At the GGA-PBE level, orthorhombic CeNO₄ [Cmcm] shows a lattice constant a of 5.286 Å, a lattice constant b of 9.153 Å, a lattice constant c of 8.443 Å, a density of 3.547 g/cm³, a mean distance to the nearest neighbour of 1.567 Å and a shortest distance from N to its first shell of neighbours of 1.295 Å.
At the DFT-LDA level, orthorhombic GeSc₂TeS₃ [Imm2] (biaxial ε_∥ = +2.4%, (001) plane) shows a lattice constant a of 5.460 Å, a lattice constant b of 5.508 Å, a lattice constant c of 10.26 Å, a density of 4.159 g/cm³, a mean distance to the nearest neighbour of 2.471 Å and a shortest distance from Te to its first shell of neighbours of 2.768 Å.
At the GGA-PBE level, orthorhombic ordered Cd₀.₅Hg₀.₅Se₀.₅Te₀.₅ [Pmm2] (biaxial ε_∥ = -1%, (001) plane) shows a lattice constant a of 4.502 Å, a lattice constant b of 4.510 Å, a lattice constant c of 6.494 Å, a density of 6.544 g/cm³, a mean distance to the nearest neighbour of 2.743 Å and a shortest distance from Te to its first shell of neighbours of 2.832 Å.
According to GGA-PBEsol, orthorhombic ordered Zr₀.₅Ti₄.₅Ge₃ [Amm2] (biaxial ε_∥ = +0.8%, (010) plane) has a lattice constant a of 5.220 Å, a lattice constant b of 13.19 Å, a lattice constant c of 7.520 Å, a density of 6.144 g/cm³, a mean distance to the nearest neighbour of 2.591 Å and a shortest distance from Zr to its first shell of neighbours of 2.657 Å.
According to GGA-PBEsol, IrNi3Ge2Si2 [Pm] (+1.5% biaxial strain in the (100) plane) has a lattice constant a of 5.192 Å, a lattice constant b of 3.463 Å, a lattice constant c of 5.932 Å, a density of 8.870 g/cm³, a mean distance to the nearest neighbour of 2.337 Å and a shortest distance from Ge to its first shell of neighbours of 2.355 Å.
At the GGA-PBEsol level, trigonal ordered Hf₀.₅Ti₁.₅NbN₃ [P3m1] shows a lattice constant a of 3.044 Å, a lattice constant c of 15.06 Å, a density of 8.136 g/cm³, a mean distance to the nearest neighbour of 2.148 Å, a shortest distance from Hf to its first shell of neighbours of 2.191 Å and a longest distance from Hf to its first shell of neighbours of 2.204 Å.
At the GGA-PBE level, trigonal Mg₂CdPAs [P3m1] (biaxial ε_∥ = +1.2%, (0001) plane) shows a lattice constant a of 4.296 Å, a lattice constant c of 6.747 Å, a density of 4.110 g/cm³, a mean distance to the nearest neighbour of 2.701 Å, a shortest distance from Cd to its first shell of neighbours of 2.685 Å and a longest distance from Cd to its first shell of neighbours of 2.699 Å.
At the GGA-PBE level, TiSiO4 [Cmmm] (+1% biaxial strain in the (001) plane) shows a lattice constant a of 6.357 Å, a lattice constant b of 6.423 Å, a lattice constant c of 2.787 Å, a density of 4.083 g/cm³, a mean distance to the nearest neighbour of 1.846 Å and a shortest distance from Ti to its first shell of neighbours of 1.924 Å.
According to PBE+U, tetragonal Ca₂FeSi₂O₇ [P-42₁m] has a lattice constant a of 7.997 Å and a lattice constant c of 5.060 Å.
According to DFT-LDA, tetragonal NaO₄I [I4₁/a] has a lattice constant a of 5.202 Å, a lattice constant c of 11.36 Å, a density of 4.622 g/cm³, a mean distance to the nearest neighbour of 1.889 Å, a shortest distance from I to its first shell of neighbours of 1.783 Å and a longest distance from I to its first shell of neighbours of 1.783 Å. In experiments on it, a = 5.34, c = 11.956 Å (scheelite, 303 K, X-ray powder diffraction) and the density is 4174 kg/m³ (tetragonal, 298 K).
According to GGA-PBE, α-cristobalite SiO₂ [P4₁2₁2] has a lattice constant a of 5.092 Å, a lattice constant c of 7.111 Å, a density of 2.165 g/cm³ and a mean distance to the nearest neighbour of 1.625 Å. Experiment gives it a = 4.982, c = 6.963 Å (338 K, diffraction) and a density of 2.26 g/cm³ (cristobalite, X-ray density, phase in fly ash sintered at 1200 C, X-ray diffraction).
According to r²SCAN+D3(BJ), orthorhombic AlB₃N₄ [Imm2] has a lattice constant a of 2.633 Å, a lattice constant b of 12.81 Å, a lattice constant c of 4.692 Å, a density of 2.423 g/cm³ and a mean distance to the nearest neighbour of 1.495 Å.
According to rev-vdW-DF2, hexagonal GaB₅N₃P₃ [P-6m2] has a lattice constant a of 3.033 Å, a lattice constant c of 19.93 Å, a density of 2.705 g/cm³ and a mean distance to the nearest neighbour of 1.752 Å.
At the GGA-PBEsol level, rhombohedral ordered CuSn₀.₅Si₀.₅O₃ [R3] shows a lattice constant a of 5.068 Å, a lattice constant c of 13.56 Å, a density of 6.110 g/cm³ and a mean distance to the nearest neighbour of 1.877 Å.
At the PBE+U level, TlCrMo2O8 [P-3m1] shows a lattice constant a of 5.735 Å and a lattice constant c of 7.629 Å.
According to rev-vdW-DF2, Sn2Ge2SSe3 [Pm] (at 1 GPa) has a lattice constant a of 4.404 Å, a lattice constant b of 3.965 Å, a lattice constant c of 11.04 Å, a density of 5.611 g/cm³, a mean distance to the nearest neighbour of 2.634 Å and a shortest distance from Se to its first shell of neighbours of 2.590 Å.